DFT results

Rb₄Sr₈Bi₄O₁₉F [Fmmm] was studied in HSE06 (remark: doubtful), where its largest spin moment on one atom equals 0.000 μB.
A substitutional Cr impurity at the Y site in zircon-type yttrium orthovanadate (1 in 8) was studied in PBEsol, where its net spin moment of the cell equals 3 μB and its largest spin moment on one atom equals 2.478 μB.
A (100) film of YMnPdSi₂ (about 8 Å thick, with Re for the outermost Mn) was studied in PBEsol+DMFT, where its largest lasting moment of a d shell in the paramagnet equals 1.404 μB, its largest instantaneous moment of a d shell equals 2.337 μB and its mass enhancement of the quasiparticles equals 1.635.
Within HSE06, Rb₂TiBrCl₅ [I4mm] is found to have a volume of 30 Å³/atom.
SrNiRuGe₂ [F222] was studied in HSE06, where its density of states within about 0.4 eV of the Fermi level equals 0.262 states/eV per atom.
a (101)-oriented Zr₄CoPt surface [P4/mcc] (6.2 Å film) was studied in HSE06, where its theoretical band gap equals 0.0 eV.
Within HSE06, the (100) surface of Sr2CuWO6 [I4/m] (5.4 Å film) is found to have a net magnetic moment of 0.1 μB/atom.
A substitutional Co impurity at the Hg site in cinnabar-type mercury telluride (16.7% Co) was studied in HSE06, where its theoretical gap between filled and empty levels equals 0.000 eV.
Within GW (G0W0 from r²SCAN), CuAlSeTe [I2₁2₁2₁] is found to have a theoretical band gap of 1.6 eV.
a (0001)-oriented Pt₃Pd₂Zn₄ surface [P-3m1] (8.0 Å film) was studied in PBEsol, where its surface energy equals 1.7 J/m2.
ordered In₀.₂Ga₀.₈P₀.₈Sb₀.₂ [Imm2] was studied in PBEsol, where its shear modulus (Hill average) equals 40.41 GPa, its Young's modulus (Hill average) equals 101.8 GPa, its Poisson's ratio (Hill average) equals 0.260, its Vickers hardness (empirical estimate) equals 6.102 GPa, its longitudinal speed of sound in a polycrystal equals 5.141 km/s and its transverse speed of sound in a polycrystal equals 2.927 km/s.
Within r²SCAN+rVV10, a (100)-oriented RbKMgH₄ surface [I4mm] (4.1 Å film) is found to have a surface energy of 0.4 J/m2.
Ru substituting for Fe in FeCoAs [P-62m] (1 in 9) was studied in r2SCAN (remark: doubtful), where its substitution energy equals -0.3 eV.
Within PET-OMAD-S (machine-learned potential), LaPtAlSi₂ [I4mm] is found to have a volume of 19 Å³/atom.
The (100) surface of SrSeO3 [Pnma] (18.7 Å film) was studied in TM, where its ionization energy equals 5.6 eV.
RbHg2ScTe4 [I222] was studied in DD-RSH-CAM, where its theoretical band gap equals 2.4 eV.
Within HISS, the (100) surface of Co3Pt4Ni [I4/mmm] (3.8 Å film) is found to have a density of states within about 0.2 eV of the Fermi level of 0.265 states/eV per atom, a spin polarisation near the Fermi level of -40.61 % and a largest spin moment on one atom of 2.717 μB.
Within PBEsol, a substitutional Cu impurity at the Sn site in PbSnS₂ [R-3m] (1 in 8) is found to have a substitution energy of 1.1 eV.
a (0001)-oriented YAgSSe surface [R-3m] (10.9 Å film) was studied in r²SCAN+D3(BJ), where its electron affinity equals 4.4 eV.
Neutral antisite Ta on the Nb sublattice in Ta₆Nb₂CN₃ [P2/m] (24-atom cell, from the pure elements) was studied in HSE06 (remark: doubtful: it includes the strain energy of another functional's geometry), where its formation energy equals 0.0 eV.
A substitutional Fe impurity at the Cr site in MgCrF₆ [R-3] (1 in 4) was studied in PBEsol, where its substitution energy equals 2.9 eV.
HfPd₄Zn₅ [P4/mmm] was studied in HISS, where its theoretical band gap equals 0.0 eV.
Within HSE06, a (001)-oriented Ba₂NbN₃ surface [C2/c] (6.6 Å film) is found to have a theoretical band gap of 2.6 eV.
a (001)-oriented ordered In₀.₅GaAl₀.₅S₃ surface [C2/c] (9.3 Å film) was studied in LDA, where its electron affinity equals 4.9 eV.
Within HISS, a (110)-oriented Fr₂Se₃ surface [Cmc2₁] (19.5 Å film) is found to have an electron affinity of 2.2 eV.
Neutral antisite Ni on the Sb sublattice in Zr₃Ti₃NiSb₂ [P31m] (27-atom cell) was studied in PBEsol, where its density of states within about 0.4 eV of the Fermi level equals 1.125 states/eV per atom.
Rb2Mn3Se4 [Ibam] was studied in PBEsol (remark: not the ground state), where its largest spin moment on one atom equals 4.323 μB.
Within PBEsol, ordered BeGe₀.₅Si₀.₅P₂ [I-4] is found to have a hole mass (harmonic mean over directions) of 0.270 m_e, a shear modulus (Hill average) of 66.91 GPa, a Young's modulus (Hill average) of 162.2 GPa, an elastic constant C11 of 159.8 GPa, an elastic constant C12 of 60.31 GPa and an elastic constant C13 of 60.66 GPa.
CsRbNbVN4 [F-43m] was studied in PBEsol, where its shear modulus (Hill average) equals 33.31 GPa, its Young's modulus (Hill average) equals 90.42 GPa, its elastic constant C11 equals 133.3 GPa, its elastic constant C12 equals 91.95 GPa, its elastic constant C44 equals 45.86 GPa and its highest zone-centre vibration of the computed cell equals 1072 cm⁻¹.
rubidium bromide [R3m] was studied in PBEsol, where its theoretical band gap equals 4.1 eV. Experimentally, RbBr (Fm-3m) has a band gap of 7.5 eV (at an uncertain temperature).
Within r2SCAN, the (11-20) surface of Cd2HgSe2Te [P3m1] (6.6 Å film) is found to have an ionization energy of 5.6 eV.
A substitutional La impurity at the Ba site in Ba₂ThAg₂Se₅ [C2/m] (1 in 6) was studied in HSE06 (remark: doubtful: it includes the strain energy of another functional's geometry), where its substitution energy equals 0.6 eV.